84R-SiC: calculated and measured properties

Lattice constant a. Calculations give 3.073 Å with HSE. Experiment gives 3.073 Å (87R) and 3.08 Å (87R).

Volume. Calculations give 10.33 Å³/atom with r2SCAN+SOC, 10.27 Å³/atom with PET-OMat-S+D3(BJ) (machine-learned potential), 10.33 Å³/atom with r²SCAN, 10.28 Å³/atom with HSE, 10.24 Å³/atom with GAM, 10.07 Å³/atom with LDA, 10.33 Å³/atom with GGA-PBEsol, 10.07 Å³/atom with r2SCAN50 and 11.29 Å³/atom with GFN1-xTB (tight binding). In the lab it is 10.36 Å³/atom (diffraction) and 10.35 Å³/atom (diffraction).

Density. Calculations give 3.238 g/cm³ with HSE and 3.22 g/cm³ with r²SCAN. Experiment gives 3.21 g/cm³ (84R).

Lattice constant c. Calculations give 211.1 Å with HSE. Experiment gives 188.9 Å (75R), 218.657 Å (87R, hexagonal axes) and 188.5 Å (75R).